BaCu₂GeS₄ (No. 121); MACE-MPA-0 (machine-learned potential); elastic stiffness constant C11 69.90 GPa; elastic stiffness constant C12 70.80 GPa; elastic stiffness constant C13 41.78 GPa; elastic stiffness constant C33 49.97 GPa; elastic stiffness constant C44 20.50 GPa
Fe₄PtCo₃ (No. 12); SevenNet-0 (machine-learned potential); frequency of the lowest Γ-point optical mode (negative values denote imaginary frequencies) 75.85 1/cm
Pb₄S₃ (No. 166); r²SCAN; volumetric mass density 8.009 g cm⁻³; average nearest-neighbor distance 2.928 angstrom; a-axis length 4.013 angstrom; lattice parameter c 41.25 angstrom; d_avg (Pb site to first-shell neighbours) 2.955 angstrom
AlFeO3 (R3c); GAM (remark: not the ground state); V/N 10 A^3/atom [experiment: AlFeO3 (Pna21): volume = 9.82 Å³/atom (30 K, diffraction)]
MoZrTi₂O₈ (No. 89); HSE; calculated bandgap energy 1.8 eV
indium oxybromide (No. 59), lattice parameters set to TlOBr values; HSE06+D3(BJ); calculated minimum direct energy gap 3.398 eV
Sb3Se4 (R-3m), -2.4% uniaxial strain along [11-20]; vdW-DF; N(E) within ~0.2 eV of EF 0.378 states/eV per atom; uniaxial tensile stress (negative in compression) 0.283 GPa
vanadium monoselenide (No. 63), uniaxial strain ∥ [010]: +1.5%; LDA+U; calculated bandgap energy 1.7 eV